| formula | space group | method | result | measured |
|---|---|---|---|---|
| orthorhombic AlCuN3P | C222_1, #20 | r²SCANh | calculated band gap 2.79 eV | - |
| cubic Ar2F6NaSb | Fm-3m, #225 | HSE | calculated band gap 7.34 eV | - |
| Cs2AcBr5 | Cmcm | GGA-PBE | formation energy -1.98 eV per atom | - |
| trigonal niobium(IV) selenide | P-3m1, #164 | r²SCAN+D4 | calculated band gap 0.00 eV | NbSe2 (P63/mmc): band gap 0 eV (a metal, no gap) |
| Ti3Pt4Sb4 | P-43m | r²SCAN | density 9.95 g/cm³; energy above competing phases 38 meV/atom; cohesive energy 5.11 eV/atom | - |
| orthorhombic radium manganese oxide (RaMn3O6) | Cmcm, #63 | r²SCAN | density 5.68 g/cm³; energy above competing phases 35 meV/atom; cohesive energy 5.11 eV/atom | - |
| cubic rubidium bismuth tantalum oxide (Rb2BiTaO6) | Fm-3m, #225 | r²SCAN | volume 13.9 Å³ per atom | - |
| tetragonal BiGe2La2 | P4/mbm, #127 | r²SCAN | net magnetic moment 0.00 μB per atom | - |
| HfVSi | P4/nmm | r²SCAN | density 9.00 g/cm³; energy above competing phases -89 meV/atom; cohesive energy 6.02 eV/atom; states at Fermi level 0.39 per eV per atom | - |
| tetragonal palladium lead telluride (Pd5PbTe2) | I4/mmm, #139 | r²SCAN | bulk modulus 35 GPa | - |
| tetragonal AgGaSe4Si | I-4, #82 | HSE | calculated least direct gap 2.92 eV | - |
| Li4Ni5O10 | C2/m | r²SCAN+U | largest atomic moment 1.66 μB; magnetisation 0.00 T; lead of parallel spins over the best other order -1 meV per magnetic atom | - |
| NiMn2F6 | P42/mnm | r²SCAN+U | largest altermagnetic splitting 0.18 eV; mean altermagnetic splitting 0.053 eV; lead of the best altermagnetic order over the best other 3.1 meV per magnetic atom | - |
| orthorhombic manganese hafnium titanium oxide (MnHfTiO5) | Cmc2_1, #36 | GGA-PBE | formation energy -2.76 eV per atom | - |
| hexagonal potassium tin antimonide (KSnSb) | P6_3mc, #186 | r²SCAN | net magnetic moment 0.00 μB per atom | - |
| trigonal HHgSbSr | P3m1, #156 | HSE | calculated least direct gap 0.80 eV | - |
| monoclinic rubidium iron oxide (Rb3FeO3) | P2_1/m, #11 | r²SCAN | largest atomic moment 2.25 μB; magnetisation 0.00 T; lead of parallel spins over the best other order -1 meV per magnetic atom | - |
| orthorhombic sodium silver mercury sulfide (Na4Ag6Hg2S7) | Fmm2, #42 | r²SCAN | formation energy -0.52 eV per atom | - |
| Mn2Hf3O8 | C2/m | GGA-PBE | net magnetic moment 0.00 μB per atom | - |
| tetragonal diiron carbide | P4_2/mnm, #136 | GGA-PBE | formation energy 0.09 eV per atom | Fe2C (phase not stated): formation enthalpy 4.93 kcal/mol (298 K) |
| orthorhombic potassium palladium oxide (KPd3O6) | C222_1, #20 | GGA-PBE | formation energy -0.36 eV per atom | - |
| orthorhombic vanadium molybdenum chromium germanide (VMoCr2Ge) | Amm2, #38 | r²SCAN | formation energy -0.08 eV per atom | - |
| hexagonal Fe-Be compound FeBe3 | P6_3/mmc, #194 | r²SCAN | volume 8.6 Å³ per atom | - |
| hexagonal scandium titanium boride (ScTiB4) | P6/mmm, #191 | r²SCAN | formation energy -1.01 eV per atom | - |